Relaxed structures from a DFT study of Ba on As's site in As2Te3 (C2/m)

They can include metastable forms and reference structures, such as a clean host or a free molecule. Learned potentials proposed many of the starting structures, and made any amorphous part.

A periodic cell (As19BaTe30, charge +1), relaxed in r2SCAN+rVV10:
50
Lattice="-0.8559 0 9.9521 7.3066 -10.0542 0.0239 7.3066 10.0542 0.0239" pbc="T T T"
Te 5.481 -6.108 0.291
Te 5.483 -2.122 0.419
Te 12.681 0.006 0.414
Te 5.529 6.007 0.423
Te 5.362 1.962 0.495
As 2.71 2.035 1.312
As 10.125 4.065 1.4
As 10.118 0.07 1.514
As 2.94 -2.054 1.588
As 10.327 -4.004 1.661
Te 7.122 -7.298 2.14
Te 7.456 7.943 2.612
Te 7.524 3.944 2.678
Te 7.604 -0.041 2.871
Te 7.745 -4.011 3.067
Te 3.561 -4.131 3.402
Te 11.198 -1.979 3.429
Te 10.975 2.017 3.359
Te 3.92 3.96 3.492
Te 3.823 -0.216 3.623
As 8.324 6.021 4.166
As 8.551 2.03 4.321
As 8.738 -1.908 4.447
Ba 0.711 0.59 4.587
As 8.922 -5.724 4.723
As 5.269 -1.817 5.458
As 5.132 5.947 5.565
As 5.302 2.013 5.681
As 5.355 -6.102 5.825
As 12.285 -0.079 5.858
Te 9.877 -4.081 6.607
Te 2.884 -2.054 6.569
Te 10.125 3.994 6.553
Te 9.821 -0.042 6.702
Te 2.884 1.958 6.772
Te 6.366 4.06 7.028
Te 6.353 -0.019 7.119
Te 6.165 7.969 7.078
Te 6.345 -4.08 7.186
Te 6.188 -8.172 7.355
As 3.639 -3.824 8.467
As 10.697 1.937 8.553
As 3.72 -0.043 8.702
As 3.776 3.973 8.672
As 10.905 -2.013 8.892
Te 8.556 -6.064 9.647
Te 8.443 6.096 9.598
Te 1.151 -0.071 9.659
Te 8.24 1.939 9.666
Te 8.385 -2.157 9.828

A periodic cell (As39BaTe60, charge +1), relaxed in r2SCAN+rVV10:
100
Lattice="-14.6132 0 -0.0479 -6.4507 10.0542 -9.9761 -6.4507 -10.0542 -9.9761" pbc="T T T"
Te -14.78 -0.059 -19.584
As -17.407 0.022 -18.484
Te -12.741 -2.289 -17.21
Te -19.923 0.003 -17.123
Te -16.446 -2.039 -16.586
Te -16.474 2.025 -16.599
Te -23.683 -0.05 -16.491
As -11.642 -4.083 -15.613
As -18.891 -2.013 -15.58
As -18.896 2.039 -15.558
Ba -12.249 0.482 -15.388
As -11.416 4.407 -15.419
As -22.462 -1.794 -14.682
As -22.416 2.074 -14.453
As -15.103 -4.053 -14.41
As -15.353 -0.049 -14.382
As -15.159 4.046 -14.392
Te -10.329 6.031 -13.454
Te -17.539 -4.058 -13.366
Te -10.163 -1.983 -13.379
Te -17.603 4.051 -13.392
Te -10.139 -6.052 -13.289
Te -17.739 -0.013 -13.349
Te -10.172 2.032 -13.247
Te -21.32 0.041 -13.02
Te -13.98 -6.041 -12.906
Te -21.287 -4.022 -12.875
Te -14.064 -1.984 -12.937
Te -14.139 2.02 -12.853
Te -21.339 4.073 -12.922
Te -14.029 6.017 -12.875
As -9.248 -3.804 -11.579
As -16.568 -6.062 -11.479
As -9.315 -8.127 -11.397
As -16.667 -2.008 -11.386
As -16.761 2.049 -11.425
As -16.673 6.058 -11.381
As -9.257 0.077 -11.348
As -9.316 4.053 -11.331
As -9.286 8.089 -11.234
Te -19.119 -5.99 -10.439
Te -11.852 -8.047 -10.285
Te -11.83 -3.992 -10.343
Te -19.174 -2.024 -10.319
Te -11.829 -0.001 -10.34
Te -19.247 2.023 -10.337
Te -11.889 4.014 -10.31
Te -19.172 6.084 -10.31
Te -11.879 8.057 -10.272
Te -15.635 -3.973 -9.708
Te -8.308 -1.975 -9.676
Te -15.698 0.048 -9.725
Te -8.361 2.068 -9.655
Te -15.722 4.003 -9.716
Te -15.675 7.995 -9.655
Te -15.766 -8.039 -9.628
Te -8.261 -6.011 -9.648
Te -8.375 6.001 -9.623
As -18.356 -7.935 -8.759
As -10.897 -5.984 -8.576
As -18.134 -3.93 -8.604
As -10.874 -2.006 -8.626
As -18.2 0.082 -8.593
As -18.25 4.049 -8.618
As -10.959 6.011 -8.578
As -10.937 2.02 -8.536
As -18.214 8.048 -8.436
Te -6.66 -7.301 -7.748
Te -13.488 -5.987 -7.155
Te -13.474 -1.981 -7.172
Te -6.208 0.07 -7.131
Te -13.479 2.01 -7.138
Te -6.204 3.961 -7.096
Te -13.506 6.011 -7.117
Te -6.15 -3.848 -7.039
Te -17.248 -5.997 -6.657
Te -17.265 -1.94 -6.694
Te -17.289 2.023 -6.699
Te -17.317 5.968 -6.663
Te -9.966 -3.995 -6.643
Te -9.969 0.013 -6.646
Te -9.992 4.006 -6.644
As -12.414 -3.985 -5.643
As -5.109 -1.851 -5.607
As -12.409 -0.007 -5.634
As -5.101 2.033 -5.59
As -12.412 4.022 -5.583
As -15.988 -4.047 -4.511
As -8.628 -2.004 -4.366
As -15.909 -0.011 -4.374
As -8.628 1.97 -4.399
As -15.824 4.005 -4.313
Te -11.085 -1.985 -3.376
Te -11.056 2.012 -3.362
Te -3.736 0.018 -3.297
Te -14.898 -2.07 -2.943
Te -7.551 -0.003 -2.854
Te -14.816 1.959 -2.831
As -10.185 -0.06 -1.382
Te -12.728 -0.041 -0.33

A periodic cell (As19BaTe30, charge +1), relaxed in HSE06:
50
Lattice="-0.8559 0 9.9521 7.3066 -10.0542 0.0239 7.3066 10.0542 0.0239" pbc="T T T"
Te 12.656 -0.004 0.245
Te 5.354 -5.99 0.345
Te 5.314 6.001 0.345
Te 5.283 -2.002 0.425
Te 5.237 1.996 0.428
As 2.681 -2.04 1.253
As 10.253 0.083 1.284
As 2.635 2.032 1.275
As 10.189 4.096 1.535
As 10.176 -4.055 1.599
Te 7.191 -7.91 2.536
Te 7.2 7.896 2.489
Te 7.484 3.892 2.732
Te 7.524 -3.891 2.898
Te 7.726 -0.033 3.007
Te 5.052 0.037 3.35
Te 3.457 3.892 3.347
Te 3.431 -3.925 3.369
Te 11.092 -2.1 3.408
Te 11.034 2.089 3.37
As 8.234 -6.104 4.123
As 8.19 6.054 4.065
As 8.619 2.143 4.421
As 8.759 -2.235 4.631
Ba 1.037 -0.03 4.808
As 5.285 -5.986 5.745
As 12.302 -0.001 5.708
As 5.198 6.011 5.7
As 5.542 -1.914 5.773
As 5.521 1.955 5.786
Te 3.058 -2.07 6.508
Te 3.03 2.037 6.514
Te 9.996 -4.142 6.576
Te 9.893 0.016 6.618
Te 10.09 4.124 6.592
Te 6.184 -8.072 7.122
Te 6.153 8.058 7.098
Te 6.349 -4.097 7.323
Te 6.283 4.148 7.313
Te 6.449 0.015 7.397
As 10.781 2.162 8.539
As 3.69 -4.005 8.611
As 10.728 -2.098 8.595
As 3.603 -0.007 8.557
As 3.631 3.996 8.649
Te 1.05 -0.022 9.372
Te 8.361 -6.107 9.634
Te 8.358 2.078 9.645
Te 8.409 6.103 9.599
Te 8.317 -2.037 9.705

A periodic cell (As19BaTe30, net moment 1 μB), relaxed in HSE06:
50
Lattice="-0.8559 0 9.9521 7.3066 -10.0542 0.0239 7.3066 10.0542 0.0239" pbc="T T T"
Te 12.837 0.004 0.254
Te 5.376 -5.984 0.383
Te 5.25 2.009 0.448
Te 5.377 5.991 0.371
Te 5.235 -1.989 0.471
As 2.662 -2.117 1.31
As 2.684 2.137 1.311
As 10.189 -4.058 1.443
As 10.401 -0.003 1.495
As 10.186 4.058 1.459
Te 7.147 -7.824 2.593
Te 7.131 7.832 2.575
Te 7.438 -3.846 2.708
Te 7.798 0.003 2.688
Te 7.431 3.85 2.707
Te 3.393 -3.923 3.412
Te 11.055 -2.087 3.415
Te 11.051 2.095 3.419
Te 3.415 3.939 3.397
Te 4.77 0.003 3.555
As 8.184 -5.965 4.099
As 8.16 5.976 4.095
As 8.581 -2.04 4.279
As 8.577 2.043 4.281
Ba 1.406 -0.012 4.483
As 5.337 -1.898 5.706
As 12.426 0.011 5.697
As 5.33 1.836 5.657
As 5.303 -5.972 5.805
As 5.31 5.985 5.8
Te 10.119 -4.075 6.613
Te 2.898 -2.053 6.631
Te 2.909 2.054 6.615
Te 10.114 4.091 6.627
Te 10.017 0.01 6.68
Te 6.261 -8.078 7.12
Te 6.262 8.101 7.108
Te 6.337 -0.013 7.279
Te 6.275 -4.083 7.392
Te 6.278 4.101 7.381
As 3.671 -4.044 8.62
As 10.883 -2.034 8.577
As 3.536 -0.002 8.605
As 10.872 2.041 8.576
As 3.695 4.05 8.595
Te 1.001 0.003 9.447
Te 8.362 -6.037 9.631
Te 8.353 6.042 9.637
Te 8.436 -1.988 9.7
Te 8.43 1.998 9.704

A periodic cell (As19BaTe30, charge -1), relaxed in HSE06:
50
Lattice="-0.8559 0 9.9521 7.3066 -10.0542 0.0239 7.3066 10.0542 0.0239" pbc="T T T"
Te 5.385 -5.989 0.336
Te 12.724 0.002 0.319
Te 5.387 5.998 0.335
Te 5.374 -2.01 0.364
Te 5.375 2.016 0.362
As 10.15 -4.148 1.354
As 10.147 4.151 1.357
As 2.822 -1.896 1.521
As 10.283 0.002 1.507
As 2.823 1.9 1.517
Te 7.403 -7.895 2.538
Te 7.399 7.905 2.535
Te 7.544 -3.908 2.701
Te 7.539 3.913 2.696
Te 7.66 0.001 2.791
Te 3.695 0.002 3.245
Te 3.55 -3.977 3.366
Te 11.103 -2.036 3.35
Te 11.097 2.041 3.35
Te 3.558 3.979 3.361
As 8.351 -6.021 4.09
As 8.341 6.027 4.087
As 8.664 -2.013 4.238
As 8.658 2.015 4.234
Ba 0.863 0.003 4.979
As 5.308 -6.015 5.767
As 5.381 -2.004 5.788
As 12.269 0.004 5.796
As 5.379 2.009 5.784
As 5.303 6.023 5.763
Te 10.15 -4.047 6.558
Te 2.915 -2.089 6.6
Te 2.916 2.096 6.603
Te 10.154 4.053 6.559
Te 9.893 0.004 6.694
Te 6.206 -8.066 7.213
Te 6.356 -4.004 7.241
Te 6.355 4.009 7.234
Te 6.204 8.073 7.208
Te 6.351 0.003 7.273
As 3.629 -4.016 8.614
As 10.8 -2.065 8.641
As 10.8 2.072 8.641
As 3.633 4.022 8.614
As 3.603 0.001 8.652
Te 8.43 -6.029 9.544
Te 8.426 6.031 9.545
Te 1.074 0.001 9.582
Te 8.359 -1.999 9.705
Te 8.358 2.002 9.704

A periodic cell (As19BaTe30, charge +1), relaxed in DD-RSH-CAM:
50
Lattice="-0.8559 0 9.9521 7.3066 -10.0542 0.0239 7.3066 10.0542 0.0239" pbc="T T T"
Te 12.683 -0.001 0.251
Te 5.335 6.002 0.35
Te 5.376 -6.001 0.354
Te 5.289 -2 0.441
Te 5.245 1.992 0.45
As 2.666 -2.045 1.254
As 10.269 0.079 1.302
As 2.621 2.031 1.273
As 10.175 4.109 1.523
As 10.16 -4.071 1.585
Te 7.164 -7.932 2.531
Te 7.175 7.92 2.48
Te 7.471 3.889 2.732
Te 7.513 -3.887 2.886
Te 7.751 -0.032 3.023
Te 3.422 -3.909 3.382
Te 11.11 -2.093 3.407
Te 5.055 0.031 3.364
Te 11.052 2.085 3.37
Te 3.451 3.884 3.362
As 8.212 -6.109 4.122
As 8.168 6.066 4.068
As 8.631 2.151 4.443
As 8.76 -2.226 4.63
Ba 1.051 -0.027 4.8
As 5.294 -5.994 5.736
As 12.29 -0.003 5.659
As 5.205 6.016 5.686
As 5.558 -1.904 5.764
As 5.534 1.941 5.786
Te 3.057 -2.059 6.516
Te 3.025 2.036 6.516
Te 9.99 -4.141 6.571
Te 9.875 0.012 6.619
Te 10.079 4.129 6.582
Te 6.181 -8.091 7.113
Te 6.141 8.07 7.093
Te 6.358 -4.092 7.327
Te 6.299 4.145 7.312
Te 6.463 0.011 7.417
As 10.792 2.15 8.545
As 3.701 -4.012 8.608
As 10.732 -2.1 8.592
As 3.62 -0.003 8.559
As 3.65 3.996 8.638
Te 1.031 -0.021 9.35
Te 8.35 -6.093 9.625
Te 8.389 6.094 9.581
Te 8.304 -2.043 9.723
Te 8.344 2.084 9.665

A periodic cell (As19BaTe30, net moment 1 μB), relaxed in DD-RSH-CAM:
50
Lattice="-0.8559 0 9.9521 7.3066 -10.0542 0.0239 7.3066 10.0542 0.0239" pbc="T T T"
Te 12.862 0.004 0.244
Te 5.387 -5.987 0.392
Te 5.389 5.992 0.38
Te 5.241 -1.984 0.49
Te 5.256 2.003 0.467
As 2.645 -2.111 1.313
As 2.667 2.129 1.313
As 10.176 -4.061 1.447
As 10.404 -0.002 1.501
As 10.173 4.062 1.463
Te 7.133 -7.853 2.583
Te 7.117 7.863 2.566
Te 7.436 -3.846 2.706
Te 7.819 0.003 2.688
Te 7.429 3.848 2.706
Te 3.391 -3.915 3.423
Te 11.07 -2.091 3.424
Te 11.066 2.098 3.429
Te 3.414 3.93 3.408
Te 4.77 0 3.537
As 8.168 -5.977 4.106
As 8.143 5.988 4.102
As 8.586 -2.046 4.306
As 8.583 2.048 4.31
Ba 1.411 -0.01 4.497
As 5.336 1.839 5.647
As 5.342 -1.892 5.69
As 12.412 0.01 5.67
As 5.315 -5.97 5.794
As 5.321 5.98 5.79
Te 10.112 -4.087 6.603
Te 2.893 -2.058 6.634
Te 2.902 2.059 6.617
Te 10.108 4.102 6.614
Te 9.996 0.01 6.673
Te 6.257 -8.083 7.121
Te 6.258 8.104 7.109
Te 6.34 -0.011 7.295
Te 6.29 -4.069 7.394
Te 6.294 4.084 7.381
As 3.678 -4.037 8.616
As 10.893 -2.038 8.572
As 3.552 -0.001 8.6
As 10.884 2.047 8.57
As 3.699 4.043 8.592
Te 0.991 0.002 9.435
Te 8.35 -6.036 9.619
Te 8.341 6.039 9.626
Te 8.425 -1.988 9.697
Te 8.418 1.998 9.7

A periodic cell (As19BaTe30, charge -1), relaxed in DD-RSH-CAM:
50
Lattice="-0.8559 0 9.9521 7.3066 -10.0542 0.0239 7.3066 10.0542 0.0239" pbc="T T T"
Te 5.404 -5.991 0.347
Te 12.734 0.002 0.321
Te 5.406 5.999 0.346
Te 5.392 -2.008 0.373
Te 5.392 2.014 0.372
As 10.143 -4.142 1.363
As 10.14 4.145 1.366
As 2.819 -1.904 1.51
As 10.266 0.002 1.505
As 2.819 1.907 1.506
Te 7.387 -7.924 2.529
Te 7.384 7.934 2.526
Te 7.536 -3.913 2.702
Te 7.532 3.918 2.697
Te 7.658 0.001 2.796
Te 3.698 0.002 3.261
Te 3.548 -3.975 3.378
Te 11.116 -2.042 3.353
Te 11.11 2.047 3.353
Te 3.557 3.977 3.374
As 8.335 -6.039 4.099
As 8.324 6.045 4.096
As 8.67 -2.016 4.259
As 8.664 2.018 4.255
Ba 0.862 0.004 4.995
As 5.31 -6.021 5.757
As 5.393 -2.008 5.775
As 12.253 0.004 5.77
As 5.389 2.013 5.771
As 5.304 6.029 5.752
Te 10.134 -4.053 6.553
Te 2.915 -2.093 6.596
Te 2.915 2.099 6.599
Te 10.138 4.06 6.555
Te 9.874 0.005 6.691
Te 6.201 -8.071 7.218
Te 6.364 -4.01 7.245
Te 6.363 4.015 7.238
Te 6.198 8.079 7.213
Te 6.357 0.003 7.276
As 3.648 -4.016 8.606
As 10.81 -2.067 8.637
As 3.616 0.001 8.632
As 10.81 2.075 8.637
As 3.652 4.022 8.605
Te 8.428 -6.041 9.539
Te 8.423 6.044 9.54
Te 1.068 0 9.57
Te 8.345 -2.002 9.7
Te 8.344 2.005 9.698
